zinc-blende CdSe | DFT-r2SCAN | V/N 29 A^3/atom [measured: CdSe (P63mc): volume 28.05 Å³/atom (diffraction)]
B2 ScAg in Pm-3m | CHGNet 0.3.0 (machine-learned potential) | V/N 20 A^3/atom [measured: volume 19.86 Å³/atom (diffraction)]
GeO₈Si₂Sn in #6, ε_biax = +1% in the (001) plane | rigid-ion Morse (force field) | V/N 10 A^3/atom
CaO₆PbSn₂ in #123 | PET-OMat-S (machine-learned potential) | V/N 14 A^3/atom